Computed values

We ran PBEsol on a (001)-oriented slab of TiTaSn (~7 Å thick, outermost Sn replaced by Al) and found that its ⟨d<sub>NN</sub>⟩ is 2.794 Å, its distance between the outermost atomic planes is 4.205 Å and its substituent–host NN distance in the slab is 2.794 Å.

We ran HSE06 on the (10-10) surface plane of Sc<sub>2</sub>MnRh<sub>3</sub> (space group P-3m1, #164) (thickness t = 11.5 Å) (remark: doubtful: it includes the strain energy of another functional's geometry) and found that its surface formation energy is 2.08 J/m^2.

When the (110) surface plane of Si<sub>2</sub>CGe (space group Fmm2, #42) (thickness t = 8.1 Å) is calculated with TASK, the theoretical VBM–CBM gap is 0.15 eV.

When an Au<sub>Al</sub> center in Ti<sub>4</sub>AlN<sub>3</sub> MAX phase (25% Au-doped) is calculated with r2SCAN, the a-axis lattice constant is 2.989 Å, the c is 23.41 Å, the avg. dopant–NN distance (12 neighbors) is 2.917 Å and the volume change per atom is 0.298 %.

We ran r2SCAN on AuBa₂N(112̄0) (space group R3m) (film thickness 7.9 Å) and found that its ionisation energy is 2.54 eV.

We ran HSE06 on the (110) surface plane of Pb<sub>2</sub>Sn<sub>2</sub>SSe<sub>3</sub> (space group P4mm, #99) (thickness t = 6.0 Å) and found that its theoretical min. direct gap is 1.521 eV.

We ran EAM (force field) on the (110) surface of Zr (space group Fm-3m) (14.2 Å film) and found that its surface formation energy is 1.63 J/m^2. As measured, Zr (α (hcp), P63/mmc) has a mean surface energy of 1.9 J/m².

We ran HSE06 on LaFeSnN (space group P4/nmm) and found that its magnetic moment per atom is 0.61 Bohr magnetons per atom.

When W<sub>6</sub>PdIr (space group Pm-3, #200) is calculated with optB88-vdW, the near-Fermi-level density of states (DOS, window half-width ≈ 0.4 eV) is 0.997 states/eV per atom.

When Sc<sub>2</sub>Y<sub>2</sub>As<sub>2</sub>BiSb (space group Pm, #6) is calculated with r2SCAN, the E<sub>mix</sub> (ref. ScYAsSb and ScYAsBi, both R3m) is 1.140 meV atom⁻¹.

We ran r2SCAN+SOC on HfMo3 (space group Immm) and found that its near-Fermi-level density of states (DOS, window half-width ≈ 0.4 eV) is 0.633 states/eV per atom.

We ran WC on PdNi<sub>5</sub> (space group P-3m1, #164) and found that its near-Fermi-level density of states (DOS, window half-width ≈ 0.4 eV) is 1.477 states/eV per atom, its spin polarization near E<sub>F</sub> is -67.53 % and its maximum atom-resolved spin moment is 0.733 μB.

When MAX-phase Cr<sub>2</sub>GaN is calculated with r2SCAN, the near-Fermi-level density of states (DOS, window half-width ≈ 0.4 eV) is 0.432 states/eV per atom, the spin polarization near E<sub>F</sub> is 14.43 % and the maximum atom-resolved spin moment is 2.260 μB. In experiments on it, the ordered moment is 1.56 μB (for Cr, 6 K, neutron powder diffraction).

We ran PBEsol on the (010) surface of TiW3 (space group Immm) (4.4 Å film) and found that its near-Fermi-level density of states (DOS, window half-width ≈ 0.2 eV) is 1.255 states/eV per atom.

We ran r2SCAN+SOC on the (100) surface plane of Ag<sub>5</sub>Cu<sub>3</sub> (space group I4mm, #107) (thickness t = 9.9 Å) (remark: doubtful: it includes the strain energy of another functional's geometry) and found that its surface formation energy is 1.14 J/m^2.

We ran DSH on a Pb<sub>W</sub> center in scheelite-type barium tungsten oxide (space group I4<sub>1</sub>/a, #88) (12.5% Pb-doped) (remark: doubtful) and found that its theoretical largest eigenvalue gap in the neighborhood of the Fermi level is 3.934 eV.